Calculated properties

Calculations on ε-TiH<sub>2</sub> (space group I4/mmm) with DFT (r2SCAN) yield a resistivity at 300 K of 21.4 μΩ cm. Experiment gives TiH2 (Fm-3m) a resistivity of 71 μΩ cm (polycrystal, 298 K, AC impedance at 10 Hz).